First-principles data

When HfTiSe3 in Pnma (no spin) is calculated with r2SCAN+rVV10, the crystal density is 7.22 g/cm3, the atomization energy per atom is 5.36 eV/atom and the total DOS at the Fermi energy is 0.86 per eV per atom.
When Mn5 S8 in C2/m is calculated with r2SCAN+rVV10 (remark: the magnetic order is undecided), the largest atom-resolved magnetic moment is 4.01 Bohr magnetons, the magnetisation μ0M is 0.33 T and the unsigned degree of spin polarisation at EF is 25 %.
We ran hybrid DFT (HSE06) on Ge1 Mn2 O6 W1 in P21/c and found that its enthalpy of formation is -1.76 eV/atom.
When FeZrF7 in P42/n is calculated with r2SCAN+U+rVV10, the enthalpy of formation is -3.38 eV/atom.
When Nb4 O15 Sr5 in P-3c1 is calculated with r2SCANh, the calculated direct band gap is 4.29 eV, the crystal density is 5.49 g/cm3 and the energy relative to competing phases is -19 meV atom⁻¹. In experiments on it, the optical gap is 4.04 eV (at an unstated temperature, from the onset of diffuse reflectance, on a powder). In experiments on Nb4 O15 Sr5 (phase not stated), the density is 5.49 g/cm³ (from XRD lattice parameters).
We ran PBEsol+DMFT at 600 K with a fixed double counting, paramagnetic on Pd7RhSe4S4 in P-4 (double counting: fixed, bands: pbesol, kelvin: 600) and found that its PM-state E_gap (DMFT) is 0.0 eV, its maximum persistent local magnetic moment along one axis in the paramagnetic state (DMFT) is 0.81 Bohr magnetons and its largest instantaneous local magnetic moment along one axis from DMFT is 1.32 Bohr magnetons.
We ran hybrid DFT (HSE06) on Cl6 Gd2 K1 O5 Sr1 Y3 in Cm and found that its volume per atom is 23.9 Å³ per atom.
When Ca2 In2 N4 Sr1 in Cmmm is calculated with DFT (r2SCAN), the crystal density is 4.85 g/cm3, the energy relative to competing phases is 109 meV atom⁻¹ and the atomization energy per atom is 3.93 eV/atom.
We ran the RPA on formation and cohesion (on r2SCAN's orbitals) on Cu1 F7 Ni1 in Imma and found that its RPA cohesive energy is 2.68 eV/atom and its formation energy E_f at the RPA level is -1.28 eV/atom.
We ran DFT (r2SCAN) on Fe1 Ga7 Mn2 N10 in P-4m2 and found that its enthalpy of formation is -0.54 eV/atom.
We ran DFT (r2SCAN) on Nb2InSn in C2/m and found that its calculated bandgap is 0.00 eV.
We ran DFT (r2SCAN) on Fe1 Pd1 Ru2 in P-6m2 and found that its enthalpy of formation is 0.17 eV/atom.
We ran r2SCAN+U on Co1 O4 Zn2 in I-42d and found that its enthalpy of formation is -1.25 eV/atom.
When Al2 S1 Te2 in Cc is calculated with r2SCAN+rVV10, the calculated bandgap is 2.68 eV.
We ran DFT (PBEsol) on the (1 1 4) surface plane of Al1 Co5 Si2 in Immm and found that its specific surface energy is 2.07 J/m2.
We ran r2SCAN+U on Fe2O(PO4) in C2/c and found that its enthalpy of formation is -2.08 eV/atom.
We ran DFT (r2SCAN) on CeYPaO6 in Imm2 and found that its enthalpy of formation is -3.92 eV/atom.
We ran DFT (r2SCAN) on the (2 1 3) surface plane of Cu1 Fe1 Pt2 in I4/mmm and found that its specific surface energy is 2.12 J/m2.
When C10 Ca3 Co9 Ru1 Y7 in P2 is calculated with DFT (r2SCAN), the crystal density is 5.29 g/cm3, the energy relative to competing phases is 81 meV atom⁻¹, the atomization energy per atom is 5.57 eV/atom and the total DOS at the Fermi energy is 0.48 per eV per atom.
We ran DFT (r2SCAN) on C3 Re2 Sc1 W1 in P3m1 (along: 0 0 1) and found that its theoretical tensile strength along c is 53.9 GPa and its critical strain at the ideal tensile strength is 13 %.
When Ga1 La1 O6 W1 in P21/c is calculated with DFT (r2SCAN), the volume per atom is 12.9 Å³ per atom.
We ran DFT (r2SCAN) on Fe2AlB2 in Cmmm and found that its crystal density is 5.88 g/cm3, its energy relative to competing phases is 5 meV atom⁻¹, its atomization energy per atom is 5.37 eV/atom and its total DOS at the Fermi energy is 0.13 per eV per atom.
When LaMnB in P4/nmm is calculated with r2SCAN+rVV10, the enthalpy of formation is -0.24 eV/atom.
We ran hybrid DFT (HSE06) on O3-type NaCoO2 and found that its calculated bandgap is 4.10 eV.
When Ba1 Cs2 Mn4 P4 in I4/mmm is calculated with hybrid DFT (HSE06), the calculated direct band gap is 1.22 eV.
When Be2VO4 in Cmce is calculated with r2SCAN+U, the enthalpy of formation is -2.65 eV/atom.
When Fe13 Si2 in P-1 is calculated with DFT (r2SCAN), the volume per atom is 11.5 Å³ per atom.
We ran DFT (r2SCAN) on Mo5 Y1 in P21/m and found that its enthalpy of formation is 0.06 eV/atom.
We ran DFT (r2SCAN) on Os2 V1 in I41/amd and found that its enthalpy of formation is -0.13 eV/atom.
When Al4 Fe1 in Pmmn is calculated with DFT (r2SCAN), the crystal density is 3.60 g/cm3, the atomization energy per atom is 3.95 eV/atom and the total DOS at the Fermi energy is 0.266 per eV per atom.
We ran DFT (r2SCAN) on Co15 Cr1 Sc8 in R-3m and found that its volume per atom is 13.9 Å³ per atom.
When N5 Nb1 W1 Zr1 in P21/c is calculated with DFT (r2SCAN), the enthalpy of formation is -1.07 eV/atom.